formula  space group  case  theory  remark  result  expt.
CsCl-type AuMg  -  +1.5% biaxial strain in the (001) plane  GGA-PBEsol  -  mean atomic volume 17.5 Å^3/atom  unstrained AuMg (Pm-3m): volume 17.48 Å³/atom (diffraction)
Sc2InSe  R3m  -  mBEEF  -  mean density of states in a window of roughly ±0.2 eV centred on E_F 0.640 states/eV per atom; mean Fermi velocity ⟨v_F⟩ 3.347 10⁵ m/s  -
intermetallic V3Ag2  I4/mmm  -  HSE  -  mean atomic volume 15.0 Å^3/atom  -
Ga2Al3P4As  Imm2  +1.2% biaxial strain in the (010) plane  r²SCAN  -  mean atomic volume 21.3 Å^3/atom  -
Ge4SSeTe2  R3m  -  r²SCAN  -  a-axis lattice constant 4.026 Å; lattice constant c 42.92 Å; calculated density 5.431 g/cc; mean nearest-neighbor separation 2.695 Å; minimum first-shell distance around Ge 2.580 Å; first-shell Ge bond distance (max.) 3.294 Å  -
SrRuO3  I4/mcm  -0.5% biaxial strain in the (110) plane  WC  -  net magnetization 0.30 μB per atom  unstrained SrRuO3 (GdFeO3-type orthorhombic perovskite, Pnma): saturation moment per atom 0.32 μB (approximate)
Ga2SiTe  I-42d  -  LDA  -  mean atomic volume 24.9 Å^3/atom  -
RuNiZn2  P4/mmm  -  HSE  -  calculated VBM–CBM gap 0.00 eV  -
intermetallic Ti6Zn2AlIn3  I4mm  -  r²SCAN  -  minimum optical phonon frequency ω_min at the Γ point (imaginary modes negative) 86.68 1/cm  -
AsGaO2S  P4mm  -  r2SCAN+rVV10  -  electron effective mass m* 0.26 mₑ  -
thallium lead iodide Tl2PbI4  C2/m  -  HSE  -  calculated VBM–CBM gap 2.67 eV  -
intermetallic CrFe2Pd2  I4/mmm  at 3 GPa  r²SCAN  doubtful  ΔV/V -2.012 %  -